Simulation summary

CAM-B3LYP run on KNa2TlBrCl3 (space group Pm, monoclinic), +3% biaxial strain in the (001) plane, other dimensions held (remark: without LO-TO splitting) finished: top zone-centre optical mode = 152 cm^-1
GGA-PBEsol run on K4AuI2Cl (space group P2/m, monoclinic) (remark: without LO-TO splitting) finished: top zone-centre optical mode = 139 cm^-1
rVV10 run on ScInTe3 (space group Cmc2_1, orthorhombic) (remark: without LO-TO splitting) finished: top zone-centre optical mode = 217 cm^-1
HSE run on RbLiZnF6 (space group P312, trigonal), on the lattice of RbLiHgF6 (remark: without LO-TO splitting) finished: top zone-centre optical mode = 447 cm^-1
r²SCAN+D3(BJ) run on HfPt4Se9Te (space group P3m1), +0.8% biaxial strain in the (0001) plane (remark: without LO-TO splitting) finished: top zone-centre optical mode = 232 cm^-1
r²SCAN run on PbSnSSe (space group Cm) (remark: without LO-TO splitting) finished: top zone-centre optical mode = 258 cm^-1
r²SCAN run on Hf2GeN (space group P63/mmc), -2.4% biaxial strain in the (0001) plane (remark: without LO-TO splitting) finished: top zone-centre optical mode = 548 cm^-1
MACE-MPA-0 (machine-learned potential) run on hexagonal-diamond Ge (space group P63/mmc), +2% uniaxial strain along [1-100], other dimensions held (remark: without LO-TO splitting) finished: top zone-centre optical mode = 268 cm^-1 [observed: unstrained Ge (4-layer polytype, P63/mmc): highest zone-centre phonon = 299 cm⁻¹ (powder, Raman)]
GGA-PBEsol run on Ag2Cu3Ge (space group R-3m, rhombohedral) (remark: without LO-TO splitting) finished: top zone-centre optical mode = 334 cm^-1
GGA-PBEsol run on TaNbGe (space group Fmmm, orthorhombic) (remark: without LO-TO splitting) finished: top zone-centre optical mode = 306 cm^-1
r²SCAN run on In4GaP3As2 (space group R3m) (remark: without LO-TO splitting) finished: top zone-centre optical mode = 335 cm^-1
r²SCAN run on CsAgLi2Sn2S4 (space group Cm) (remark: without LO-TO splitting) finished: top zone-centre optical mode = 482 cm^-1